Calculated properties

hexagonal Ga4LiYb in P-6m2 | PBEsol, quasi-harmonic to first order | α_L (directional mean, 300 K, PBEsol) 17.1 ×10⁻⁶ K⁻¹ | linear thermal expansivity α averaged from 300 K to 1000 K using the PBEsol functional 18.0 ×10⁻⁶ K⁻¹ | PBEsol Grüneisen parameter γ at 300 K 1.34 | PBEsol thermal pressure coefficient at 300 K 2.96 MPa/K
CaBe2Ge2-type As2NdNi2 | PBEsol, quasi-harmonic to first order | α_L (directional mean, 300 K, PBEsol) 12.3 ×10⁻⁶ K⁻¹ | linear thermal expansivity α averaged from 300 K to 1000 K using the PBEsol functional 12.9 ×10⁻⁶ K⁻¹ | PBEsol Grüneisen parameter γ at 300 K 2.00 | PBEsol thermal pressure coefficient at 300 K 4.89 MPa/K
tetragonal SbYZr in I4/mmm | PBEsol, quasi-harmonic to first order | α_L (directional mean, 300 K, PBEsol) 8.5 ×10⁻⁶ K⁻¹ | linear thermal expansivity α averaged from 300 K to 1000 K using the PBEsol functional 9.2 ×10⁻⁶ K⁻¹ | PBEsol Grüneisen parameter γ at 300 K 1.32 | PBEsol thermal pressure coefficient at 300 K 2.21 MPa/K
cubic Al7Ni3 in Im-3m | PBEsol, quasi-harmonic to first order | α_L (directional mean, 300 K, PBEsol) 10.6 ×10⁻⁶ K⁻¹ | linear thermal expansivity α averaged from 300 K to 1000 K using the PBEsol functional 11.7 ×10⁻⁶ K⁻¹ | PBEsol Grüneisen parameter γ at 300 K 1.49 | PBEsol thermal pressure coefficient at 300 K 3.83 MPa/K
tetragonal OOsPTh in P4/nmm | PBEsol, quasi-harmonic to first order | α_L (directional mean, 300 K, PBEsol) 6.9 ×10⁻⁶ K⁻¹ | linear thermal expansivity α averaged from 300 K to 1000 K using the PBEsol functional 7.4 ×10⁻⁶ K⁻¹ | PBEsol Grüneisen parameter γ at 300 K 1.59
orthorhombic Dy2Ga3Pt4 in Cmce | PBEsol, quasi-harmonic to first order | α_L (directional mean, 300 K, PBEsol) 11.4 ×10⁻⁶ K⁻¹ | linear thermal expansivity α averaged from 300 K to 1000 K using the PBEsol functional 11.7 ×10⁻⁶ K⁻¹ | PBEsol Grüneisen parameter γ at 300 K 2.22 | PBEsol thermal pressure coefficient at 300 K 5.16 MPa/K
cubic PV3 in Pm-3n | PBEsol, quasi-harmonic to first order | α_L (directional mean, 300 K, PBEsol) 7.4 ×10⁻⁶ K⁻¹ | linear thermal expansivity α averaged from 300 K to 1000 K using the PBEsol functional 8.3 ×10⁻⁶ K⁻¹ | PBEsol Grüneisen parameter γ at 300 K 1.64 | PBEsol thermal pressure coefficient at 300 K 5.03 MPa/K
HgTl3Bi in R3m | PBEsol, quasi-harmonic to first order | α_L (directional mean, 300 K, PBEsol) 34.1 ×10⁻⁶ K⁻¹ | PBEsol Grüneisen parameter γ at 300 K 2.59 | PBEsol thermal pressure coefficient at 300 K 3.80 MPa/K
SrPd2Si2 in I4/mmm | PBEsol, quasi-harmonic to first order | α_L (directional mean, 300 K, PBEsol) 13.3 ×10⁻⁶ K⁻¹ | linear thermal expansivity α averaged from 300 K to 1000 K using the PBEsol functional 14.0 ×10⁻⁶ K⁻¹ | PBEsol Grüneisen parameter γ at 300 K 1.87
hexagonal Bi5La3Li in P63/mcm | PBEsol, quasi-harmonic to first order | α_L (directional mean, 300 K, PBEsol) 19.6 ×10⁻⁶ K⁻¹ | PBEsol Grüneisen parameter γ at 300 K 2.13 | PBEsol thermal pressure coefficient at 300 K 3.00 MPa/K
hexagonal AlSn3Zr5 in P63/mcm | PBEsol, quasi-harmonic to first order | α_L (directional mean, 300 K, PBEsol) 8.8 ×10⁻⁶ K⁻¹ | linear thermal expansivity α averaged from 300 K to 1000 K using the PBEsol functional 9.2 ×10⁻⁶ K⁻¹ | PBEsol Grüneisen parameter γ at 300 K 1.58 | PBEsol thermal pressure coefficient at 300 K 3.01 MPa/K
half-Heusler FeNbSb | PBEsol, quasi-harmonic to first order | α_L (directional mean, 300 K, PBEsol) 6.7 ×10⁻⁶ K⁻¹ | linear thermal expansivity α averaged from 300 K to 1000 K using the PBEsol functional 7.1 ×10⁻⁶ K⁻¹ | PBEsol Grüneisen parameter γ at 300 K 1.63; vs experimental value: linear thermal expansion coefficient = 8 10⁻⁶/K (powder, 300 to 1073 K, high-temperature XRD in He)
cubic PbTl3 in Pm-3m | PBEsol, quasi-harmonic to first order | α_L (directional mean, 300 K, PBEsol) 27.9 ×10⁻⁶ K⁻¹ | PBEsol Grüneisen parameter γ at 300 K 2.29
orthorhombic Cd7LuNi in Cmcm | PBEsol, quasi-harmonic to first order | α_L (directional mean, 300 K, PBEsol) 21.8 ×10⁻⁶ K⁻¹ | PBEsol Grüneisen parameter γ at 300 K 2.29 | PBEsol thermal pressure coefficient at 300 K 4.76 MPa/K
Sr2TiNbO6 in I4/m | PBEsol, quasi-harmonic to first order | α_L (directional mean, 300 K, PBEsol) 9.9 ×10⁻⁶ K⁻¹ | linear thermal expansivity α averaged from 300 K to 1000 K using the PBEsol functional 11.2 ×10⁻⁶ K⁻¹ | PBEsol Grüneisen parameter γ at 300 K 1.88
cubic PaTc2Ti in Fm-3m | PBEsol, quasi-harmonic to first order | α_L (directional mean, 300 K, PBEsol) 7.3 ×10⁻⁶ K⁻¹ | linear thermal expansivity α averaged from 300 K to 1000 K using the PBEsol functional 7.5 ×10⁻⁶ K⁻¹ | PBEsol Grüneisen parameter γ at 300 K 1.70
cubic C3NTi4 in Pm-3m | PBEsol, quasi-harmonic to first order | α_L (directional mean, 300 K, PBEsol) 6.1 ×10⁻⁶ K⁻¹ | linear thermal expansivity α averaged from 300 K to 1000 K using the PBEsol functional 7.8 ×10⁻⁶ K⁻¹ | PBEsol Grüneisen parameter γ at 300 K 1.72 | PBEsol thermal pressure coefficient at 300 K 4.97 MPa/K
tetragonal Cd2ErGa2 in I4/mmm | PBEsol, quasi-harmonic to first order | α_L (directional mean, 300 K, PBEsol) 17.3 ×10⁻⁶ K⁻¹ | linear thermal expansivity α averaged from 300 K to 1000 K using the PBEsol functional 17.8 ×10⁻⁶ K⁻¹ | PBEsol Grüneisen parameter γ at 300 K 2.00 | PBEsol thermal pressure coefficient at 300 K 3.98 MPa/K
Yb2AlGe2 in P4/mbm | PBEsol, quasi-harmonic to first order | α_L (directional mean, 300 K, PBEsol) 15.2 ×10⁻⁶ K⁻¹ | linear thermal expansivity α averaged from 300 K to 1000 K using the PBEsol functional 15.8 ×10⁻⁶ K⁻¹ | PBEsol Grüneisen parameter γ at 300 K 1.59 | PBEsol thermal pressure coefficient at 300 K 3.19 MPa/K
ε-TiH2 in I4/mmm | PBEsol, quasi-harmonic to first order | α_L (directional mean, 300 K, PBEsol) 6.5 ×10⁻⁶ K⁻¹ | linear thermal expansivity α averaged from 300 K to 1000 K using the PBEsol functional 12.0 ×10⁻⁶ K⁻¹ | PBEsol Grüneisen parameter γ at 300 K 1.18; vs experimental value: TiH2 (Fm-3m): linear thermal expansion coefficient = 12.53 10⁻⁶/K (powder, 303 to 673 K, in-situ EXAFS)
PrMgPdZn3 in Amm2 | PBEsol, quasi-harmonic to first order | α_L (directional mean, 300 K, PBEsol) 16.6 ×10⁻⁶ K⁻¹ | linear thermal expansivity α averaged from 300 K to 1000 K using the PBEsol functional 17.3 ×10⁻⁶ K⁻¹ | PBEsol Grüneisen parameter γ at 300 K 1.86 | PBEsol thermal pressure coefficient at 300 K 4.09 MPa/K
hexagonal CuLuSi in P63mc | PBEsol, quasi-harmonic to first order | α_L (directional mean, 300 K, PBEsol) 13.5 ×10⁻⁶ K⁻¹ | linear thermal expansivity α averaged from 300 K to 1000 K using the PBEsol functional 14.2 ×10⁻⁶ K⁻¹ | PBEsol Grüneisen parameter γ at 300 K 1.79 | PBEsol thermal pressure coefficient at 300 K 4.13 MPa/K
Yb2Hg in Pnma | PBEsol, quasi-harmonic to first order | α_L (directional mean, 300 K, PBEsol) 18.6 ×10⁻⁶ K⁻¹ | PBEsol Grüneisen parameter γ at 300 K 1.19 | PBEsol thermal pressure coefficient at 300 K 1.89 MPa/K
trigonal AlCNSi in P3m1 | PBEsol, quasi-harmonic to first order | α_L (directional mean, 300 K, PBEsol) 2.9 ×10⁻⁶ K⁻¹ | linear thermal expansivity α averaged from 300 K to 1000 K using the PBEsol functional 4.7 ×10⁻⁶ K⁻¹ | PBEsol Grüneisen parameter γ at 300 K 0.76 | PBEsol thermal pressure coefficient at 300 K 1.76 MPa/K